First-principles data

When Mo4S5Te3 (space group Pm) (+2% uniaxial strain along [010]) is calculated with HSE06@PBE, the computed band gap is 0.66 eV.
When rhombohedral ordered AlP₀.₅Sb₀.₅ (space group R3m) (+0.8% equibiaxial strain in (0001)) is calculated with PBEsol, the computed band gap is 0.33 eV.
When tetragonal ordered Cd₀.₅Zn₀.₅Se (space group P4̄m2) (fixed CdZnS₂ cell) is calculated with HSE06, the computed band gap is 2.18 eV. As measured, unstrained Cd0.5Zn0.5Se (alloy, F-43m) has a band gap of 2.1 eV (experimental value quoted from Adachi's 2009 compilation).
We ran PBEsol on monoclinic W₂VGe₂Si₄ (space group C2/m) and found that its computed band gap is 0.00 eV.
When rhombohedral ordered K₀.₅Li₀.₅NbO₃ (space group R3) (ε_biax = -3% in the (0001) plane, all other strains zero) is calculated with HSE06@PBE, the computed band gap is 6.05 eV.
When orthorhombic Hf₃Zn (space group Pmm2) is calculated with r2SCAN, the computed band gap is 0.00 eV.
We ran PBE+D3(BJ) on trigonal ordered In₀.₂₅Ga₀.₇₅Te₀.₂₅Se₀.₇₅ (space group P3m1) (+0.75% equibiaxial strain in (0001)) and found that its computed band gap is 0.26 eV.
When ZnS (space group P3m1) (-3% biaxial strain in the (0001) plane, other dimensions held) is calculated with PBEsol, the computed band gap is 2.28 eV. Experiment gives unstrained ZnS (cubic, F-43m) a band gap of 3.8 eV (single crystal).
When tetragonal Na₅SbF₂ (space group P4/mmm) (at 12 GPa) is calculated with r2SCAN+D3(BJ), the computed band gap is 0.00 eV.
We ran GW (G0W0@PBE) on tetragonal TiSnS₄ (space group I4̄) (+3% uniaxial deformation along [001], cell otherwise fixed) and found that its computed band gap is 2.09 eV.
When tetragonal ordered Sn₀.₅Ge₀.₅O (space group P4mm) is calculated with HSE06, the computed band gap is 1.03 eV.
When trigonal PbSi₂C₂Sn (space group P3m1) (uniaxially strained by -1.2% along [0001]) is calculated with rSCAN, the computed band gap is 0.00 eV.
We ran rVV10 on cubic NbS₂ (space group Pa3̄) (at 8 GPa) and found that its computed band gap is 0.00 eV. Measurements on NbS2 (phase not stated) at ambient pressure find a band gap of 0 eV (a metal, no gap).
When hexagonal YNbSe₂Te₂ (space group P6̄m2) is calculated with r2SCAN, the computed band gap is 0.00 eV.
We ran GW (G0W0@PBE) on cubic Na₂O (space group Pn3̄m) and found that its computed band gap is 1.33 eV.
We ran r2SCAN+rVV10 on trigonal ordered Ta₀.₅Nb₀.₅N (space group P3m1) (at 5 GPa) and found that its computed band gap is 0.00 eV.
When antiperovskite Sc₃BIn (space group Pm3̄m) is calculated with PBEsol, the computed band gap is 0.00 eV.
When orthorhombic TiTaAl₄ (space group Amm2) (-3% uniaxial deformation along [010], cell otherwise fixed) is calculated with r2SCAN, the computed band gap is 0.00 eV.
When tetragonal ordered Hf₀.₅Ti₀.₅S₂ (space group I4̄m2) (+1.5% equibiaxial strain in (100)) is calculated with HSEsol, the computed band gap is 0.54 eV.
We ran HSE06@PBE on rhombohedral ZrSn₃S₈ (space group R3̄m) (-0.75% equibiaxial strain in (0001)) and found that its computed band gap is 1.46 eV.
When orthorhombic InGa₃As₃Bi (space group Amm2) is calculated with PBEsol, the computed band gap is 0.00 eV.
We ran r2SCAN+rVV10 on tetragonal CuSe (space group P4/nmm) (uniaxially strained by -0.8% along [110]) and found that its computed band gap is 0.00 eV.
When Zr4Fe6AlSb (space group P-3m1) (spins ferromagnetic) is calculated with LAK, the computed band gap is 0.00 eV.
When monoclinic RhPt₃O₈ (space group P2/m) is calculated with r2SCAN, the computed band gap is 0.00 eV.
When SrAl2PbO6 (space group P4/mmm) (at 16 GPa) is calculated with revTPSS, the computed band gap is 0.00 eV.
We ran LAK on orthorhombic PbHfO₃ (space group Imma) and found that its computed band gap is 2.88 eV. Measurements on PbHfO3 (perovskite, Pbam) find a band gap of 3.4 eV (optical measurement).
When tetragonal SrZrO₃ (space group P4mm) is calculated with LAK, the computed band gap is 4.03 eV.
We ran r2SCAN on orthorhombic PdCdSi (space group Fmmm) and found that its computed band gap is 0.00 eV.
When layered LiCoO₂ (space group R3̄m) (uniaxially strained by +3% along [0001]) is calculated with GLLB-SC, the computed band gap is 2.57 eV.
We ran HSE06 on orthorhombic Nb₂O₅ (space group Pbam) (uniaxially strained by -0.5% along [010]) and found that its computed band gap is 4.00 eV. Experimentally, unstrained Nb2O5 (amorphous) has a band gap of 3.4 eV.
When orthorhombic NaLiTe (space group Pnma) is calculated with LDA, the computed band gap is 2.25 eV.
When tetragonal ordered Sn₀.₅Si₀.₅O₂ (space group I4₁/a) is calculated with optB88-vdW, the computed band gap is 1.70 eV.